DFT results

1. NiAs-type palladium monotelluride: rev-vdW-DF2 atomic volume 22 Å^3/atom; vs experiment: volume 21.17 Å³/atom (diffraction)